DFT results

compound & space group & case & observed & method & remark & result \\
\hline
stannite copper cadmium germanium selenide & I$\bar{4}$2m & - & band gap 1.29 eV (300 K) & r2SCAN0 & - & calculated largest energy gap near the Fermi level 1.754 eV; calculated energy gap between occupied and unoccupied states 1.754 eV \\
Nb$_2$WAlC$_2$ & P3m1 & - & - & hybrid DFT (HSE06) & - & near-Fermi-level density of states (DOS, window half-width ≈ 0.4 eV) 0.337 states/eV per atom \\
Sr2AlGeAs & P21/m & - & - & DFT-PBEsol & without LO-TO splitting & highest Γ-point phonon frequency 396 cm-1 \\
Zn3NiO4 & Cmmm & - & - & SCAN & not the ground state & highest spin magnetic moment among all atomic sites 1.662 Bohr magnetons \\
MoSSe & R3m & - & MoSSe (P3m1): optical gap 1.78 eV (film, 1 layer, 0 K, photoluminescence of the neutral exciton) & HSE06+D3 & - & calculated bandgap 1.34 eV \\
Y4AuGaO & P21/m & neutral Au vacancy, 28-atom cell & - & DFT (r2SCAN) & - & average nearest-neighbor outward relaxation at the defect site -0.178 Å; largest atomic shift in the host crystal 0.553 Å \\
SnSi$_2$Ge$_3$ & P6$_3$mc & neutral missing Ge atom (VGe) (next to 4 Si), 36-atom cell & - & TPSS & doubtful & total magnetic moment per cell 0.250 Bohr magnetons; highest spin magnetic moment among all atomic sites 0.059 Bohr magnetons \\
Ir$_3$Ni & P4/mmm & (110) surface, 5.7 Å film & - & r2SCAN+rVV10 & - & surface energy γ 3.47 J m⁻² \\
cubic diamond (carbon) & - & substitutional Be impurity (BeC), 1 in 54 & - & TASK & doubtful: the moment doesn't fit the electron count, so bands are partly filled on this k-mesh & reflectance (589 nm) 10.84 %; index of refraction n for 589 nm light 1.011; absorption index k at 589 nm 0.701; index of refraction n for 193 nm light 2.665; absorption index k at 193 nm 0.137 \\
Ti$_2$NbAl$_9$ & Immm & (001) surface, 11.5 Å film & - & r2SCAN+rVV10+SOC & - & calculated bandgap 0.00 eV \\
TiTe4 & P4/mcc & - & - & MACE-MPA-0 (machine-learned potential) & without LO-TO splitting & highest Γ-point phonon frequency 213 cm-1 \\
NpPd$_2$Si$_2$ & I4/mmm & (100) surface, 6.0 Å film & - & PBEsol+SOC & not the ground state & work function 4.11 eV \\
SrLaNi₁₀ & Pmmm, No. 47 & Co on the Ni site (site 3 of 5), substituted fraction x = 1/20 & - & DFT-PBEsol & - & near-Fermi-level density of states (DOS, window half-width ≈ 0.4 eV) 1.327 states/eV per atom; spin polarization P close to the Fermi level -37.17 %; total magnetic moment per cell 7.96 Bohr magnetons; highest spin magnetic moment among all atomic sites 1.496 Bohr magnetons \\
Ge$_2$C & I4$_1$/amd & neutral native Ge interstitial (Ge$_{\mathrm{i}}$), 30-atom cell & - & vdW-DF-cx & - & near-Fermi-level density of states (DOS, window half-width ≈ 0.4 eV) 0.144 states/eV per atom \\
ScInW2O8 & P-3m1 & - & - & SOGGA & doubtful: it includes the strain energy of another functional's geometry & formation enthalpy -2.21 eV atom⁻¹ \\
Sr$_2$Ag$_3$Zn$_4$Sn & C222 & Ni replacing Zn (NiZn) (site 1 of 3), 1 in 12 & - & DFT (r2SCAN) & - & ΔE$_{sub}$ 0.85 eV \\
Hf$_3$ZrC$_2$N$_2$ & P4mm & neutral missing Hf atom (VHf) (site 1 of 3), 32-atom cell & - & DFT-PBEsol & doubtful & near-Fermi-level density of states (DOS, window half-width ≈ 0.4 eV) 0.235 states/eV per atom \\
V$_4$AgS$_8$ & I$\bar{4}$m2 & (001) surface, 14.4 Å film & - & DFT-PBEsol & - & surface energy γ 0.28 J m⁻² \\
Ge$_2$BiGaTe$_5$ & R3m & neutral missing Ge atom (VGe) (site 2 of 2), 36-atom cell & - & vdW-DF & - & near-Fermi-level density of states (DOS, window half-width ≈ 0.4 eV) 0.367 states/eV per atom \\
Bi$_2$Te$_2$Se & P2$_1$/m & (010) surface, 8.7 Å film & - & DFT (r2SCAN) & doubtful: the cells may differ in a second way, such as a distortion that only some of them made, so their differences needn't come from the stated change & surface energy γ 0.20 J m⁻² \\
TiCu$_4$ & Pnma & (100) surface, 8.9 Å film & - & DFT-PBEsol & - & work function 4.39 eV \\
In$_3$Ga$_2$PSb$_4$ & Imm2 & - & - & hybrid DFT (HSE06) & doubtful: it includes the strain energy of another functional's geometry & formation enthalpy -0.21 eV atom⁻¹ \\
MgHf$_2$O$_5$ & Cmc2$_1$ & neutral interstitial H (H$_{\mathrm{i}}$), 32-atom cell & - & hybrid DFT (HSE06) & - & largest atomic shift in the host crystal 0.812 Å \\
TiSbTe & C2/m & neutral Sb-on-Ti antisite defect (SbTi), 30-atom cell & - & hybrid DFT (HSE06) & - & near-Fermi-level density of states (DOS, window half-width ≈ 0.4 eV) 0.270 states/eV per atom \\